1. AlBAs2 (P-4m2), uniaxial ε_[001] = +1.6%, ε_⊥ = 0: r²SCAN mean NN distance 2.234 Å, shortest B–neighbor distance in the first coordination shell 2.173 Å, first-shell B bond distance (max.) 2.173 Å
2. Sr2ZrTiO6 (C2/m): GGA-PBEsol G_Hill 65.05 GPa, Hill Young's modulus E_H 173.1 GPa, ν_H 0.330, speed of sound (longitudinal, polycrystalline) 6.924 km s⁻¹, polycrystalline transverse sound velocity 3.485 km s⁻¹
3. Y3LuO6 (P3m1): MACE-MPA-0 (machine-learned potential) atomic volume 13.6 Å^3/atom
4. ordered Cs0.4Li0.6I (C2/m): PET-MAD-S 1.6 (machine-learned potential) G_Hill 6.30 GPa, Hill Young's modulus E_H 16.14 GPa, ν_H 0.280, speed of sound (longitudinal, polycrystalline) 2.291 km s⁻¹, polycrystalline transverse sound velocity 1.266 km s⁻¹, Θ_D (elastic) 123.9 K
5. Rb2HfCl4Br2 (I4/mmm): PET-MAD-S 1.6+D3(BJ) (machine-learned potential) E_f -2.27 eV atom⁻¹
6. 3R-WS2 (R3m), +2.4% shear strain between [11-20] and [1-100]: LDA (remark: without LO-TO splitting) highest optical phonon frequency at Γ 436 cm^-1; vs measured: unstrained WS2 (P63/mmc): highest zone-centre phonon = 438.3 cm⁻¹ (powder, 300 K, infrared reflectance)
7. NaPCO (R-3): GGA-PBEsol E_f -0.80 eV atom⁻¹
8. Ga3AlN2SbP (Cm): GGA-PBEsol N(E) within ~0.4 eV of E_F 0.217 states/eV per atom, maximum zone-centre vibrational frequency of the computational cell 657.5 cm^-1
9. VPd2Pt (P4/mmm): LDA E_f -0.32 eV atom⁻¹
10. NbMoCN (R3m), at 10 GPa: HSE N(E) within ~0.2 eV of E_F 0.273 states/eV per atom, Fermi velocity averaged over the Fermi surface 6.936 10⁵ m/s
11. AuGeAs2 (C2/m), under biaxial strain of +0.75% in the (010) plane: HSE frequency of the lowest Γ-point optical mode (negative values denote imaginary frequencies) -54.78 cm^-1
12. Al5As4Sb (R3m): PET-OMAD-S (machine-learned potential) atomic volume 24.1 Å^3/atom